[r2SCAN+rVV10] Co3RuSi8 (Cmmm): theoretical energy band gap = 0.0 eV
[GAM] BeHg5Se5Te (Pmm2): theoretical energy band gap = 0.0 eV
[PBEsol+DMFT] Ni5MgAs (P4/mmm): theoretical energy band gap = 0.0 eV
[r2SCAN meta-GGA] Al4Cu3CoTa4 (Amm2), external pressure of 15 GPa: theoretical energy band gap = 0.0 eV
[r2SCAN meta-GGA] Pb7S3Se3Te (R3m), +1% biaxial strain in the (0001) plane: theoretical energy band gap = 0.6 eV
[DFT-LDA] Ga3B2As4Sb (Cm): theoretical energy band gap = 0.5 eV
[HSE06 hybrid DFT] CdSnPb2Te4 (R3m), R3m-ordered, unlike-pair fraction 10%: theoretical energy band gap = 0.3 eV
[HSE06+D3(BJ)] Mo3HfS6Te2 (P3m1): theoretical energy band gap = 0.0 eV
[optB88-vdW] AlInO3 (R3c), biaxial ε_∥ = -0.5%, (0001) plane: theoretical energy band gap = 2.6 eV
[HSE06 hybrid DFT] Ca5N2SeS (Cm): theoretical energy band gap = 2.2 eV
[HSE12s] Pd9FeTi2 (P4/mmm), +3% [001]/[100] shear strain: theoretical energy band gap = 0.0 eV
[GGA-PBEsol] Sr5Se4Te (I4/m): theoretical energy band gap = 1.9 eV
[revTPSS] Cd3AsCl3 (Pm): theoretical energy band gap = 1.0 eV
[HSE06 hybrid DFT] CoRhCaP2 (I-4m2), external pressure of 16 GPa: theoretical energy band gap = 0.0 eV
[HSE06 hybrid DFT] KMgPO4 (P21/c): theoretical energy band gap = 6.5 eV
[HSE06 hybrid DFT] MgGeTl2In2O8 (Cm): theoretical energy band gap = 1.8 eV
[TASK] ilmenite-type ZnSnO3 (R-3), +1.5% shear strain between [11-20] and [0001]: theoretical energy band gap = 3.1 eV; vs experiment: unstrained ZnSnO3 (R-3): optical gap 3.7 eV (at an unstated temperature, by optical absorption)
[HSE06 hybrid DFT] SrCd6ZnAg3 (Amm2): theoretical energy band gap = 0.0 eV
[GGA-PBEsol] TiSnSe4 (P-42c), lattice fixed to that of SnGeSe4: theoretical energy band gap = 0.0 eV
[HSE06 hybrid DFT] WC (F-43m): theoretical energy band gap = 0.0 eV; vs experiment: WC (P-6m2): band gap 0 eV (a metal, no gap)
[GGA-PBEsol] LaSeI (Pnma): theoretical energy band gap = 2.6 eV
[HSE06+D3] fcc Ar (Fm-3m), external pressure of 4.5 GPa: theoretical energy band gap = 10.9 eV; vs experiment: Ar (Fm-3m) at ambient pressure: band gap 14.2 eV (exciton series limit in absorption and reflection)
[HSE06 hybrid DFT] Zn4Se2STe (I-42m): theoretical energy band gap = 2.4 eV
[HISS] Sr2CdPBi (P2_1/m): theoretical energy band gap = 0.8 eV
[r2SCAN meta-GGA] GaPt4Fe3 (Pmmm): theoretical energy band gap = 0.0 eV
[WC] Bi2GaS4Cl (C2/m), at 1.5 GPa: theoretical energy band gap = 1.4 eV
[DD-RSH-CAM] cubic pyrochlore Ta2Ca2O7, uniaxially strained by +0.5% along [110]: theoretical energy band gap = 4.5 eV
[mTASK] BiSr2AsO2Te3 (Cm): theoretical energy band gap = 1.3 eV
[SCAN] Pb4Ni3 (R-3m): theoretical energy band gap = 0.0 eV
[HSE06 hybrid DFT] Sr3BaSeTe3 (Amm2), biaxial ε_∥ = -2%, (010) plane: theoretical energy band gap = 2.3 eV
[HSE06 hybrid DFT] UB2C (Pmma): theoretical energy band gap = 0.0 eV; vs experiment: UB2C (β, rhombohedral, R-3m): band gap 0 eV (a metal, no gap)
[r2SCAN meta-GGA] Zn2Ir2NbTiMg2 (P-4m2): theoretical energy band gap = 0.0 eV